Simulation summary

## Ba3ZrTi2O9 (Amm2), at 12 GPa
PBEsol results
V/N: 12.4 Å³/atom

## delafossite CuInO2 (R-3m)
PBEsol results
V/N: 13.6 Å³/atom
lab value: volume = 13.60 Å³/atom (diffraction)

## Mn4FePtNi4 (P4mm), +1.6% biaxial strain in the (001) plane
PBEsol results
V/N: 12.1 Å³/atom

## CH8N4O4S (P-1)
PET-OMat-S+D3(BJ) (machine-learned potential) results
V/N: 9.0 Å³/atom

## HgCd5S4Te2 (P3m1)
MACE-MPA-0 (machine-learned potential) results
V/N: 29.7 Å³/atom

## KYS2 (R-3m)
PBEsol results
V/N: 25.0 Å³/atom
lab value: volume = 25.54 Å³/atom (293 K, diffraction)

## Nb3Ru5Ni4 (Pmmm), -3% biaxial strain in the (100) plane
r2SCAN+rVV10+SOC results
V/N: 12.9 Å³/atom

## Co2FeAl (Fm-3m)
WC results
V/N: 11.3 Å³/atom

## PtCu3Al4 (Im-3m)
HISS results
V/N: 13.4 Å³/atom

## ordered CaGa3Si0.5Ge0.5 (Amm2)
PET-OMat-S (machine-learned potential) results
V/N: 20.8 Å³/atom

## CaMg5ZnCu (C2)
r²SCAN results
V/N: 22.1 Å³/atom

## CoCu (P-6m2), at 2 GPa
MEAM (force field) results
V/N: 11.5 Å³/atom

## ZrTiVN3 (P3m1), -3% biaxial strain in the (11-20) plane
LDA results
V/N: 9.4 Å³/atom

## AuCuS (Cmcm)
PBEsol results
V/N: 17.9 Å³/atom

## CH3GeNO (Pnma)
r2SCAN+D3(BJ) results
V/N: 12.5 Å³/atom

## Cs2YbBrCl3 (C2/m)
PBEsol results
V/N: 35.6 Å³/atom

## MgNi2B2 (I4/mmm)
MACE-MPA-0 (machine-learned potential) results
V/N: 9.8 Å³/atom

## CaPtInSn (Cmc21), at 2 GPa
HSE06 results
V/N: 22.0 Å³/atom

## CdCuGe2P3As (P1)
r²SCAN results
V/N: 21.1 Å³/atom

## Fe2Cr3O12 (P21/c)
HISS results
remark: not the ground state
V/N: 14.6 Å³/atom

## Rh2NiCu2Al5 (Cm)
SevenNet-l3i5 (machine-learned potential) results
V/N: 14.4 Å³/atom

## BaV3O8 (P21/m)
SevenNet-0 (machine-learned potential) results
V/N: 14.3 Å³/atom

## PbSi7C3Ge5 (R3m), at 12 GPa
HSE06 results
V/N: 16.3 Å³/atom

## ordered RbTe0.75Se0.25 (Pm), +3% biaxial strain in the (001) plane
PET-OMAD-S+D3(BJ) (machine-learned potential) results
V/N: 34.3 Å³/atom

## La2SiO5 (C2/c)
PBEsol results
V/N: 16.1 Å³/atom

## CdHfO3 (R32), R3 order with 12% unlike pairs
PBEsol results
V/N: 13.6 Å³/atom

## SnGe5S6 (P2/m)
PET-OMat-S (machine-learned potential) results
V/N: 20.9 Å³/atom

## MgZn2O3 (P3m1)
PBEsol results
V/N: 11.8 Å³/atom

## half-Heusler NiMnSb (F-43m), +2.25% biaxial strain in the (001) plane
LDA results
V/N: 16.2 Å³/atom
lab value: unstrained NiMnSb (F-43m): volume = 17.35 Å³/atom (diffraction)

## Ba2HFBr2 (P-4m2)
HSE06 results
V/N: 25.6 Å³/atom

## Ba2HfGeO6 (P4/mmm), +1% uniaxial strain along [100]
PBEsol results
V/N: 13.2 Å³/atom

## Li10Zn4O9 (P42/nmc), +0.5% biaxial strain in the (001) plane
PET-OMat-S (machine-learned potential) results
V/N: 9.9 Å³/atom